First-principles data

Task: estimate the r2SCAN's bands fitted to HSE06's (with spin-orbit coupling) result for rhombohedral KGeSb (R3̄m).
Answer: band gap used in the calculation (HSE06 with spin-orbit coupling) 0.78 eV

Task: estimate the r²SCAN result for orthorhombic LiInTi₂O₆ (Pmc2₁).
Answer: net magnetization 0.00 μB/atom

Q: What does r²SCAN give for YGa(BO3)2 (R-3)?
A: The bulk modulus B is 177 GPa.

Task: estimate the HSE06 result for marcasite-type OsP2 (Pnnm).
Answer: computed Eg 1.41 eV
In the lab, OsP2 (Pnnm) shows a band gap of 1.2 eV (C18).

Q: What does r2SCAN with the coupling to phonons give for rhombohedral Zr₃O₂ (R3̄c)?
A: The Sommerfeld coefficient γ (r2SCAN, SOC-corrected where applicable) is 2.16 mJ/(mol K²).

Task: estimate the r2SCANh result for monoclinic silicon monoselenide (SiSe) (C2/m).
Answer: V/N 27.6 Å^3/atom

Q: What does r²SCAN give for trigonal LiSc₂O₃ (P3̄m1)?
A: The ρ_calc is 3.84 g/cm^3, the energy above the convex hull of competing phases is 86 meV/atom, the E_coh is 6.18 eV atom⁻¹ and the N(EF) is 0.22 per eV per atom.

Q: What does r2SCAN+U give for triclinic Cs₃NiO₃ (P1̄)?
A: The ρ_calc is 4.84 g/cm^3 and the energy above the convex hull of competing phases is -17 meV/atom.

Task: estimate the r²SCAN result for tetragonal La₂Pd₅GaO₂ (I4/mmm).
Answer: V/N 17.8 Å^3/atom

Q: What does r2SCAN+rVV10 give for a (105)-oriented surface of orthorhombic K₃CuO₂F₂ (Immm)?
A: The surface formation energy is 0.46 J/m2.

Task: estimate the HSE06 result for chalcopyrite copper aluminum diselenide.
Answer: lattice thermal conductivity along the most conductive direction at room temperature from the Boltzmann transport equation with HSE06 5.80 W/mK

Task: estimate the r²SCAN result for tetragonal lead chromate (PbCrO₄) (I4₁/a).
Answer: net magnetization 0.00 μB/atom

Task: estimate the first-order quasi-harmonic phonons in HSE06+D3 (with r2SCAN's k-mesh correction) result for rhombohedral Sr₂CuSi (R3m).
Answer: HSE06 volume at room temperature including vibrational effects 30.52 Å^3/atom and degree of cancellation of the positive part of the thermal expansion by negative-γ phonon modes at room temperature with the HSE06 hybrid functional 0.00 %

Task: estimate the r2SCAN+rVV10 result for rhombohedral InSn₃GeTe₅ (R3m).
Answer: modulus of rigidity 25 GPa and Young's modulus E 62 GPa

Q: What does r2SCAN+rVV10 give for NbO2 (Pbcn)?
A: The V/N is 11.7 Å^3/atom.
In the lab, NbO2 (I41/a) shows a volume of 11.69 Å³/atom (diffraction).

Task: estimate the r2SCAN+rVV10 result for a (110)-oriented surface of triclinic LiAlGe₆ (P1̄).
Answer: surface formation energy 1.14 J/m2

Q: What does the Bethe-Salpeter equation (on r2SCAN's bands) give for LiSr6CoTa4O18 (P-3)?
A: The lowest singlet exciton binding energy from the Bethe–Salpeter equation is 2.043 eV and the exciton singlet–triplet splitting is 697.3 meV.

Q: What does an index that was given by hand give for tetragonal Bi₂MgO₄ (P4₂/mbc) (gap: HSE06, wavelength: 193, period: 100, width: 30, height: 150) (remark: with an index that was given by hand)?
A: The extinction ratio of the wire grid at 193 nm is 62.9 dB, the TM transmittance of the wire-grid polarizer at 193 nm is 28 %, the thin-film refractive index (n) at λ = 193 nm is 2.21 and the 193 nm k value of the film is 1.18.

Q: What does Boltzmann equation in PET-MAD, on a structure that the potential relaxed and DFT didn't give for La2CO5 (C2/c) (temperature: 300)?
A: The directionally averaged lattice contribution to the thermal conductivity at room temperature (MLFF + BTE) is 2.20 W/mK, the κL along the highest-κL direction (BTE, MLIP, 300 K) is 2.53 W/mK, the κL along the lowest-κ direction at room temperature (MLIP, BTE) is 2.03 W/mK, the ratio of maximum to minimum directional lattice thermal conductivity at room temperature from the Boltzmann transport equation with a machine learning interatomic potential is 1.25, the directionally averaged lattice thermal conductivity κL of the isotopically pure crystal at room temperature from the phonon BTE with an ML potential is 2.20 W/mK and the mean relative phonon linewidth at room temperature (BTE, machine-learning potential) is 5.60 %.

Q: What does HSE06 give for SnGeSi4 (P2/m)?
A: The computed Eg is 0.59 eV.

Task: estimate the HSE06 result for CsZnP (Cmcm).
Answer: V/N 45.1 Å^3/atom

Q: What does r2SCAN+rVV10 give for trigonal MgH₂Te₂ (P3̄m1)?
A: The ρ_calc is 4.01 g/cm^3, the energy above the convex hull of competing phases is 202 meV/atom and the E_coh is 2.53 eV atom⁻¹.

Task: estimate the r²SCAN result for rhombohedral Sr₇LaTa₆V₂O₂₄ (R3).
Answer: formation energy -3.19 eV atom⁻¹

Q: What does r2SCAN+rVV10 give for tetragonal La₃RuON₄ (I4/mcm)?
A: The V/N is 15.0 Å^3/atom.